Ga3AsP2O12 [#5], (001) biaxial strain, ε = +0.8% | HSE06@PBE | computed smallest valence-to-conduction band gap at the same k-point 5.902 eV
AlAs [F-43m], on the lattice of AlP | HSE06+SOC | computed smallest valence-to-conduction band gap at the same k-point 3.571 eV; vs observed: unstrained AlAs (F-43m): smallest direct gap = 3.13 eV (Gamma-Gamma)
Na5Cl4Br [#166], under biaxial strain of +2.4% in the (0001) plane, other dimensions fixed | LDA | computed smallest valence-to-conduction band gap at the same k-point 4.017 eV
orthorhombic BaTiO3, at 5 gigapascals | HSE06 | computed smallest valence-to-conduction band gap at the same k-point 3.485 eV; vs observed: BaTiO3 (P4mm) at ambient pressure: smallest direct gap = 3.05 eV (298 K, optical absorption)
CdZn3Se4 [#215] | HSE06@PBE | computed smallest valence-to-conduction band gap at the same k-point 2.022 eV; vs observed: CdZn3Se4 (alloy, F-43m): band gap = 2.46 eV (film, 15 K, photoluminescence)
Ti2RuFeO6 [R3] | AM05 | computed smallest valence-to-conduction band gap at the same k-point 0.579 eV
Al7Ga2P3As6 [#8], under uniaxial strain of -1.5% in the [100] direction | LDA | computed smallest valence-to-conduction band gap at the same k-point 1.548 eV
rock-salt ZnO [#225], (001) biaxial strain, ε = +3% | HSE06@PBE | computed smallest valence-to-conduction band gap at the same k-point 3.124 eV; vs observed: unstrained ZnO (P63mc): band gap = 3.2 eV (bulk)
Ge3SnTi2O9 [#123] | r2SCAN | computed smallest valence-to-conduction band gap at the same k-point 2.414 eV
hexagonal ZnTe [#186] | revPBE | computed smallest valence-to-conduction band gap at the same k-point 1.100 eV; vs observed: ZnTe (P63mc): band gap = 2.3 eV (nanostructure, micro-photoluminescence of single nanowires at room temperature)
cubic perovskite CaSnO3 [Pm-3m] | GW (G0W0@PBEsol) | computed smallest valence-to-conduction band gap at the same k-point 4.424 eV
Pb2ZrSnO6 [#107], (001) biaxial strain, ε = -0.5% | HSE03 | computed smallest valence-to-conduction band gap at the same k-point 3.630 eV
Ba8As4OH2 [#139], under uniaxial strain of +1% in the [001] direction | HSE06+D3(BJ) | computed smallest valence-to-conduction band gap at the same k-point 1.213 eV
sulvanite-type Cu3TaSe4, under uniaxial strain of +1.6% in the [111] direction | PBE0 | computed smallest valence-to-conduction band gap at the same k-point 3.733 eV
In2Ga3P5 [C2] | PBE+D3(BJ) | computed smallest valence-to-conduction band gap at the same k-point 1.294 eV; vs observed: Ga0.6In0.4P (alloy, F-43m): optical gap = 1.85 eV (approximate, 3.5-4 nm film made by ion implantation on GaP(111), optical absorption)
ScAlN2 [R-3m], +3% uniaxial strain along [11-20], other dimensions held | HSE06 | computed smallest valence-to-conduction band gap at the same k-point 3.889 eV
HfSnSi2O8 [#71] | GW (G0W0@PBE) | computed smallest valence-to-conduction band gap at the same k-point 4.602 eV
AlTaO4 [#36], lattice fixed to that of ScTaO4 | PBE | computed smallest valence-to-conduction band gap at the same k-point 3.558 eV
InGa3Al2N6 [#146] | HSE06@PBE | computed smallest valence-to-conduction band gap at the same k-point 3.230 eV
ScNbO4 [#115] | PBE0 | computed smallest valence-to-conduction band gap at the same k-point 4.239 eV; vs observed: ScNbO4 (monoclinic wolframite-type, P2/c): band gap = 4.8 eV (powder, UV-vis diffuse reflectance)
HfGeO4 [#166], lattice fixed to that of HfTiO4 | HSE06 | computed smallest valence-to-conduction band gap at the same k-point 3.200 eV
LaLuF6 [P2/m], +0.8% uniaxial strain along [010] | HSE06@PBE (remark: doubtful: the result may have an error that comes from the set-up or the analysis) | computed smallest valence-to-conduction band gap at the same k-point 11.09 eV
Ca2TiSiO6 [#123], under uniaxial strain of -2.25% in the [001] direction | PW91 | computed smallest valence-to-conduction band gap at the same k-point 2.376 eV
Sn3N4 [#159] | HSE06@PBE | computed smallest valence-to-conduction band gap at the same k-point 1.431 eV; vs observed: Sn3N4 (γ, spinel, Fd-3m): band gap = 1.6 eV (direct, approximate)